First-principles data

[GW (G₀W₀@r²SCAN)] pyrite-type tin dioxide in Pa-3, no. 205, +1.12% shear strain between [110] and [001]: theoretical VBM–CBM gap = 2.65 eV [lab value: unstrained SnO2 (rutile, P42/mnm): band gap 3.7 eV (0 K)]
[HSE] CuBS2 in P21, +0.75% uniaxial strain along [001]: theoretical VBM–CBM gap = 2.24 eV [lab value: unstrained CuBS2 (I-42d): band gap 3.61 eV (powder, UV-Vis diffuse reflectance)]
[B3LYP] tetragonal Al4BP5 in I-4m2, no. 119, on the lattice of Ga4BP5: theoretical VBM–CBM gap = 2.38 eV
[HSE] cubic BaGeSi in P2_13, no. 198: theoretical VBM–CBM gap = 0.44 eV
[DD-PBE0] trigonal K2NaTa3O9 in P-3m1, no. 164: theoretical VBM–CBM gap = 3.72 eV
[HSE] monoclinic Cd4Zn2S3Te3 in Cm, no. 8, +1% biaxial strain in the (001) plane, other dimensions held: theoretical VBM–CBM gap = 1.00 eV
[GGA-PBEsol] cubic Fe6PtPd in Fm-3m, no. 225, +0.5% uniaxial strain along [001]: theoretical VBM–CBM gap = 0.00 eV
[DFT-LDA] trigonal Ag2NiSn in P3m1, no. 156: theoretical VBM–CBM gap = 0.00 eV
[optB88-vdW+SOC] Mg3Co4Ga in P4/mmm: theoretical VBM–CBM gap = 0.00 eV
[HSE] NaAgTlPO4 in I-4, on the lattice of KNaTlPO4: theoretical VBM–CBM gap = 3.84 eV
[HSE] monoclinic Ge2SeTe in Cm, no. 8: theoretical VBM–CBM gap = 0.81 eV
[HSE06+D3(BJ)] monoclinic Sb2Ga2Se3Te3 in P2/m, no. 10: theoretical VBM–CBM gap = 0.00 eV
[DFT-LDA] α-Sr2VO4 in I4/mmm, no. 139, -1% biaxial strain in the (100) plane: theoretical VBM–CBM gap = 0.00 eV [lab value: Sr2VO4 (I4/mmm): band gap 0.2 eV (film, optical conductivity)]
[r²SCAN] SnC2N4 in Pn-3m: theoretical VBM–CBM gap = 4.22 eV
[rVV10] tetragonal Rb2CdGeSe4 in I-4, no. 82, +1.5% shear strain between [100] and [001]: theoretical VBM–CBM gap = 1.40 eV
[HSE] LiAg2SbSe4 in P-42m: theoretical VBM–CBM gap = 1.95 eV
[r²SCAN] trigonal Al4W2Mo3 in P-3m1, no. 164: theoretical VBM–CBM gap = 0.00 eV
[DFT-LDA] CsCl-type CoFe, +4.5% biaxial strain in the (110) plane: theoretical VBM–CBM gap = 0.00 eV [lab value: unstrained CoFe (phase not stated): band gap 0 eV (metallic, no gap)]
[r²SCAN] double perovskite strontium aluminum tantalate, -1% uniaxial strain along [110]: theoretical VBM–CBM gap = 4.06 eV
[optB88-vdW] orthorhombic Pt3Rh3Al2 in Pmmm, no. 47: theoretical VBM–CBM gap = 0.00 eV
[LDA+U] cubic cesium manganese chloride (CsMnCl3) in Pm-3m, no. 221: theoretical VBM–CBM gap = 3.98 eV
[HSE] trigonal NaLiNb2Te4 in P-3m1, no. 164, on the lattice of NaLiNb2Se4: theoretical VBM–CBM gap = 0.86 eV
[r²SCAN] rhombohedral ScHf2Ru9 in R-3m, no. 166: theoretical VBM–CBM gap = 0.00 eV
[SCAN] La2TaNbO8 in C2, +1.6% biaxial strain in the (100) plane, other dimensions held: theoretical VBM–CBM gap = 4.29 eV
[TM] tetragonal YCuSi in P4/nmm, no. 129, at 6 GPa: theoretical VBM–CBM gap = 0.00 eV
[DD-r²SCANH] tetragonal xenon tetrafluoride (XeF4) in I4/m, no. 87, +3% shear strain between [001] and [110]: theoretical VBM–CBM gap = 7.93 eV
[HSE06+D3(BJ)] rhombohedral Sc2S2Se in R3m, no. 160: theoretical VBM–CBM gap = 1.98 eV
[mBEEF] FePdNi in I4mm: theoretical VBM–CBM gap = 0.00 eV
[TPSSh] triclinic Bi2SbAsS6Se2 in P1, no. 1, on the lattice of In2SbAsS6Se2: theoretical VBM–CBM gap = 2.23 eV
[r²SCAN-L] orthorhombic BaAu in Pnma, no. 62, +1.5% uniaxial strain along [010]: theoretical VBM–CBM gap = 0.00 eV
[GW (G₀W₀@PBEsol)] LaInS2 in R-3m, +1.5% biaxial strain in the (0001) plane: theoretical VBM–CBM gap = 2.19 eV
[HSE06+D3] orthorhombic I3F in Cmc2_1, no. 36: theoretical VBM–CBM gap = 2.15 eV